Crystal & Symmetry & System & lab value & Functional & V/N [A^3/atom] \\
\hline
NaSrCd$_{2}$GeBi & P2$_{1}$/m & - & - & r²SCAN & 27 \\
palladium scandium aluminum telluride PdScAlTe$_{5}$ & P2/m & - & - & r2SCAN+rVV10 & 30 \\
nickel scandium rhodium oxide NiScRhO$_{5}$ & Cc & - & - & r2SCAN+U & 11 \\
ScGaO & Pc & - & - & r²SCAN & 14 \\
aluminum tin silicide Al$_{2}$SnSi$_{2}$ & P$\bar{3}$m1 & - & - & r²SCAN & 20 \\
ZrTa2O6 & P21/c & - & - & HSE06 & 12 \\
Ti$_{3}$S$_{4}$F & P2$_{1}$/c & - & - & r2SCAN+rVV10 & 17 \\
magnesium iron selenide Mg$_{2}$Fe$_{2}$Se$_{5}$ & C2/m & - & - & r²SCAN & 21 \\
niobium palladium telluride NbPd$_{3}$Te$_{3}$ & Pnma & - & - & r2SCAN+rVV10 & 22 \\
Hf2SnO6 & Pca21 & - & - & r2SCAN+rVV10 & 12 \\
Ge$_{2}$ON$_{2}$ & C2/m & - & Ge2ON2 (Cmc21): volume = 13.68 Å³/atom (diffraction) & r2SCANh & 10 \\
cadmium tin arsenide CdSn$_{2}$As$_{2}$ & Pc & - & - & r2SCAN+rVV10 & 27 \\
nickel beryllium silicide NiBeSi & Cmce & - & - & r²SCAN & 11 \\
titanium gold antimonide Ti$_{3}$AuSb$_{5}$ & Pmmn & - & - & r2SCAN+rVV10 & 21 \\
Zn$_{4}$SiN$_{4}$ & Pbca & - & - & r²SCAN & 12 \\
strontium nickel gallium silicide Sr$_{2}$NiGa$_{5}$Si & Pmmm & - & - & r²SCAN & 20 \\
K4MnGa3O8(OH)4 & P-4 & - & - & r²SCAN & 14 \\
intermetallic Zn$_{3}$Bi & Cmcm & - & - & r2SCAN+rVV10 & 20 \\
hafnium boride Hf$_{5}$B$_{2}$ & Cmc2$_{1}$ & - & - & r²SCAN & 17 \\
ruthenium boride Ru$_{3}$B$_{4}$ & P6$_{3}$/mmc & - & - & revTPSS & 9 \\
palladium indium selenide PdIn$_{2}$Se$_{4}$ & P2$_{1}$/c & - & - & r2SCAN+rVV10 & 25 \\
zirconium fluoride ZrF$_{2}$ & P6$_{3}$/mmc & - & - & r2SCAN+rVV10 & 14 \\
titanium nickel arsenide Ti$_{3}$Ni$_{3}$As & Pmm2 & no spin & - & r²SCAN & 13 \\
MnCoAsF & P4/nmm & - & - & r2SCAN+rVV10 & 13 \\
PtIn$_{2}$GeS$_{5}$ & C2/m & - & - & r2SCAN+rVV10 & 22 \\
sodium indium telluride NaInTe$_{2}$ & I$\bar{4}$2d & - & NaInTe2 (I4/mcm): volume = 31.53 Å³/atom (diffraction) & r2SCAN+rVV10 & 37 \\
BeMn$_{8}$SiB$_{10}$O$_{24}$Te$_{2}$ & P$\bar{4}$ & - & - & r2SCAN+U & 11 \\
NiCu$_{2}$GeP$_{4}$ & P1 & - & - & r2SCAN+rVV10 & 16 \\
silver zinc sulfide Ag$_{4}$ZnS$_{3}$ & Pm & - & - & r2SCAN+rVV10 & 20 \\
aluminum zirconium molybdenum sulfide AlZrMoS$_{5}$ & Cm & - & - & r2SCAN+rVV10 & 20 \\
CoFeF6 & P-1 & - & - & r2SCAN+U & 14 \\
Nd4Cu5O11 & C2/m & - & - & r²SCAN & 13 \\